Computed values

Calculations on a sheet of boron nitride (space group P-6m2) (2-layer slab) with r2SCAN+rVV10 yield a theoretical smallest direct gap of 5.204 eV. In the lab, BN (hexagonal layered, P63/mmc) shows a smallest direct gap of 6.36 eV (film, 300 K, photocurrent excitation spectroscopy).
With MACE-MPA-0 (machine-learned potential), we obtain for InGaAlP3 (space group Imm2) an energy of formation of -0.42 eV/atom.
With optB86b-vdW, we obtain for Rb3Bi (space group P6_3/mmc) (remark: doubtful) a density of states within about 0.2 eV of the Fermi level of 0.092 states/eV per atom.
With PBE+D3(BJ), we obtain for the Cl_Te defect (site 1 of 3) in ordered PtSe1.25Te0.75 (space group P3m1) (1 out of 9) a density of states within about 0.4 eV of the Fermi level of 0.346 states/eV per atom.
Calculations on a (0001)-oriented yttria surface (space group R-3c) (thickness t = 7.6 Å) with GGA-PBE yield a surface energy of 1.34 J/m2. Experimentally, Y2O3 (cubic, Ia-3) has a mean surface energy of 1.66 J/m² (surface enthalpy).
With GGA-PBE, we obtain for the N_O defect (site 4 of 4) in Mg4Zn3O7 (space group C2/m) (1 out of 21) a lattice constant a of 9.629 Å, a lattice constant b of 4.265 Å, a lattice constant c of 6.797 Å, a mean distance from the doped site to its 6 nearest neighbours of 2.120 Å and a change in volume per atom of 0.206 %.
With GGA-PBEsol, we obtain for a (10-10)-oriented 4H-zinc(II) selenide surface (thickness t = 6.9 Å) an ionization energy of 5.62 eV. Experimentally, ZnSe (phase not stated) has an ionisation energy of 6.82 eV (photothreshold).
With r²SCAN, we obtain for a (100)-oriented TaMo2 surface (space group Fmmm) (thickness t = 6.3 Å) a density of states within about 0.2 eV of the Fermi level of 1.230 states/eV per atom.